Compound & Space group & System & Functional & Remark & Cell volume per atom [A^3/atom] & measured \\
\hline
trigonal Mo$_{3}$N$_{6}$WZr$_{2}$ & P3m1 & biaxially strained by +1% in the (11$\bar{2}$0) plane & r2SCAN & - & 10.9 & - \\
hcp Zn & P63/mmc & - & PET-OMat-S (machine-learned potential) & - & 15.1 & volume = 15.21 Å³/atom (diffraction) \\
hexagonal N$_{4}$Nb$_{2}$TaZr & P$\bar{6}$m2 & +1.5% axial strain in the [0001] direction & rev-vdW-DF2 & - & 11.1 & - \\
rhombohedral P$_{2}$PbSn & R3m & biaxially strained by +3% in the (0001) plane & PET-MAD-S 1.6+D3(BJ) (machine-learned potential) & - & 32.4 & - \\
aluminum chloride & C2/m, No. 12 & +0.75% biaxial strain in the (001) plane & PBE+D3 & - & 23.3 & unstrained AlCl3 (C2/m): volume = 22.09 Å³/atom (diffraction) \\
Ba2SrTi3O9 & Pm & +1.2% biaxial strain in the (001) plane & PBEsol & - & 12.6 & - \\
tetragonal Ni$_{2}$Si & I4/mmm & - & SevenNet-0 (machine-learned potential) & doubtful & 12.4 & Ni2Si (P63/mmc): volume = 10.51 Å³/atom (diffraction) \\
tetragonal Au$_{2}$GeS$_{4}$Zn & I$\bar{4}$2m & under 6 GPa & PBEsol & - & 19.6 & - \\
hexagonal NPa & P6$_{3}$/mmc & - & revTPSS & - & 15.1 & - \\
tetragonal Mo$_{2}$Ta$_{2}$W & I4mm & biaxially strained by -1.5% in the (001) plane & PET-OMat-S (machine-learned potential) & - & 16.4 & - \\
cubic CuRu & Pm$\bar{3}$m & under 12 GPa & PW91 & - & 12.3 & - \\
cubic BaCu$_{3}$O$_{12}$Ru$_{4}$ & Im$\bar{3}$ & - & PBE & - & 10.7 & - \\